First-principles data

We ran DFT-r2SCAN on tetragonal LaMg₂Ge in #123 and found that its average volume per atom is 25 Å³/atom.

We ran r2SCAN+U on trigonal Tl₃PbNi₂F₉ in #164 and found that its average volume per atom is 16 Å³/atom.

When triclinic MnPF in #2 is calculated with DFT-r2SCAN, the average volume per atom is 16 Å³/atom.

We ran DFT-r2SCAN on monoclinic Mo₂Pd₃Pt₂ in #12 and found that its average volume per atom is 15 Å³/atom.

In experiments on AgTaO3 (R3c), the volume is 12.10 Å³/atom (diffraction). When orthorhombic AgTaO₃ in #62 is calculated with DFT-r2SCAN, the average volume per atom is 12 Å³/atom.

When hexagonal Ru in #194 is calculated with DFT-r2SCAN, the average volume per atom is 14 Å³/atom.

When trigonal SrFeTeO₆ in #163 is calculated with r2SCAN+U, the average volume per atom is 14 Å³/atom.

When Ta2Pd9Al in P4/mmm is calculated with DFT-r2SCAN, the average volume per atom is 15 Å³/atom.

We ran DFT-r2SCAN on orthorhombic CrCoNi₂ in #59 and found that its average volume per atom is 11 Å³/atom.

When ZrNbO4F in P2221 is calculated with DFT-r2SCAN, the average volume per atom is 13 Å³/atom.

When Ti3VAl2 in P-3m1 is calculated with DFT-r2SCAN, the average volume per atom is 16 Å³/atom.

In the lab, USb (Fm-3m) shows a volume of 29.85 Å³/atom (diffraction). When USb in R-3m is calculated with r2SCAN+rVV10, the average volume per atom is 31 Å³/atom.